Calculated properties

crystal & symmetry & system & experiment & theory & remark & result \\
\hline
P-AuBr & - & - & a = 4.296, c = 12.146 Å (diffraction) & PBE+D3(BJ) & doubtful & mean distance to the nearest neighbour 2.505 Å; lattice constant c 12.45 Å; shortest distance from Au to another atom 2.505 Å \\
NbS2 & - & freestanding sheet, lattice parameters set to NbSe2 values & - & PBE & - & mean distance to the nearest neighbour 2.504 Å; height between the outermost atoms 2.984 Å; mean distance from the S site to its 3 nearest neighbours 2.504 Å \\
orthorhombic In3Cu3Sn2 & Pmm2 & lattice parameters set to Ag3Cu3Sn2 values & - & PBEsol & - & mean distance to the nearest neighbour 2.670 Å; mean distance from the In site to its 12 nearest neighbours 2.851 Å \\
Bi2SbAsSe3Te3 & - & freestanding sheet, +1% in-plane biaxial strain & - & PBEsol & - & mean distance to the nearest neighbour 2.823 Å; height between the outermost atoms 7.230 Å; shortest distance from Bi to its first shell of neighbours 2.836 Å; longest distance from Bi to its first shell of neighbours 3.241 Å \\
tetragonal Sr2CaTi2O7 & I4mm & applied [001]–[110] shear of +2.25% & - & PBE & doubtful: the cells may differ in a second way, such as a distortion that only some of them made, so their differences needn't come from the stated change & mean distance to the nearest neighbour 2.076 Å; shortest distance from Sr to its first shell of neighbours 2.402 Å; longest distance from Sr to its first shell of neighbours 2.832 Å \\
cubic SrTiO3 & - & applied [110]–[001] shear of +2.25% & - & PBEsol & - & mean distance to the nearest neighbour 2.105 Å; shortest distance from Sr to its first shell of neighbours 2.733 Å; longest distance from Sr to its first shell of neighbours 2.777 Å \\
In4P3N & P-43m & +1.6% biaxial strain in the (001) plane, other dimensions held & - & PBE & - & mean distance to the nearest neighbour 2.407 Å; shortest distance from In to its first shell of neighbours 2.300 Å; longest distance from In to its first shell of neighbours 2.586 Å \\
trigonal Ta2V3MoC6 & P3m1 & lattice parameters set to Ta2Nb3MoC6 values & - & PBEsol & - & mean distance to the nearest neighbour 2.194 Å; mean distance from the V site to its 6 nearest neighbours 2.186 Å \\
cubic CdIn2O4 & Fd-3m & lattice parameters set to CdGa2O4 values & - & PBE & - & mean distance to the nearest neighbour 2.070 Å; mean distance from the In site to its 6 nearest neighbours 2.091 Å \\
hexagonal Fe2SnSi & P-6m2 & lattice parameters set to Fe2GeSi values & - & PBEsol & - & mean distance to the nearest neighbour 2.342 Å; mean distance from the Sn site to its 6 nearest neighbours 2.446 Å \\
tetragonal RuNiGa2 & P4/mmm & applied [100]–[001] shear of +4.5% & - & LDA & - & mean distance to the nearest neighbour 2.474 Å; shortest distance from Ni to its first shell of neighbours 2.460 Å; longest distance from Ni to its first shell of neighbours 2.972 Å \\
perovskite-type RbNbO3 & Amm2 & (001) in-plane biaxial strain of +2%, no out-of-plane cell relaxation & - & PBEsol & - & mean distance to the nearest neighbour 2.085 Å; shortest distance from Nb to its first shell of neighbours 1.860 Å; longest distance from Nb to its first shell of neighbours 2.297 Å \\
trigonal ScBN2 & P3m1 & lattice parameters set to AlBN2 values & - & rev-vdW-DF2 & - & mean distance to the nearest neighbour 1.753 Å; mean distance from the Sc site to its first shell of neighbours 1.929 Å \\
rutile TiO2 & P42/mnm & +1.5% biaxial strain in the (001) plane, other dimensions held & - & PBEsol & - & mean distance to the nearest neighbour 1.954 Å; shortest distance from O to its first shell of neighbours 1.954 Å; longest distance from O to its first shell of neighbours 2.017 Å \\
tetragonal HfZr2N3 & I4/mmm & lattice parameters set to HfTi2N3 values & - & PBE & - & mean distance to the nearest neighbour 2.176 Å; mean distance from the Zr site to its 6 nearest neighbours 2.194 Å \\
dolomite-type MgCdC2O6 & R-3 & -1.5% biaxial strain in the (0001) plane, other dimensions held & - & PBE & - & mean distance to the nearest neighbour 1.476 Å; shortest distance from C to its first shell of neighbours 1.295 Å; longest distance from C to its first shell of neighbours 1.295 Å \\
WSSe & - & freestanding sheet, +1% in-plane biaxial strain & - & PBE & - & mean distance to the nearest neighbour 2.472 Å; height between the outermost atoms 3.229 Å; shortest distance from W to its first shell of neighbours 2.434 Å; longest distance from W to its first shell of neighbours 2.548 Å \\
CdZnO2 & P3m1 & +2.25% biaxial strain in the (0001) plane, other dimensions held & - & PBE & - & mean distance to the nearest neighbour 2.071 Å; shortest distance from Zn to its first shell of neighbours 1.989 Å; longest distance from Zn to its first shell of neighbours 2.105 Å \\
rhombohedral YInO3 & R32 & lattice parameters set to YScO3 values & - & PBEsol & - & mean distance to the nearest neighbour 2.139 Å; mean distance from the In site to its 6 nearest neighbours 2.176 Å \\
hexagonal LaPd5 & P6/mmm & lattice parameters set to LaNi5 values & - & PBEsol & - & mean distance to the nearest neighbour 2.493 Å; mean distance from the Pd site to its first shell of neighbours 2.436 Å \\
monoclinic Hg4Zn2Se3Te3 & Pm & (100) in-plane biaxial strain of +3%, no out-of-plane cell relaxation & - & PBEsol & - & mean distance to the nearest neighbour 2.655 Å; shortest distance from Zn to its first shell of neighbours 2.504 Å; longest distance from Zn to its first shell of neighbours 2.729 Å \\
SnO2 & - & freestanding sheet & - & PBEsol & - & mean distance to the nearest neighbour 2.100 Å; height between the outermost atoms 2.011 Å; lattice constant a 3.192 Å; mean distance from the O site to its 3 nearest neighbours 2.100 Å \\
orthorhombic AuPb2Sn2 & Ccc2 & (001) in-plane biaxial strain of +2%, no out-of-plane cell relaxation & - & r2SCAN & - & mean distance to the nearest neighbour 2.961 Å; shortest distance from Au to its first shell of neighbours 2.902 Å; longest distance from Au to its first shell of neighbours 3.051 Å \\
monoclinic Ta2NbCN2 & Pm & (100) in-plane biaxial strain of +3%, no out-of-plane cell relaxation & - & PBE & - & mean distance to the nearest neighbour 2.125 Å; shortest distance from N to its first shell of neighbours 2.052 Å; longest distance from N to its first shell of neighbours 2.252 Å \\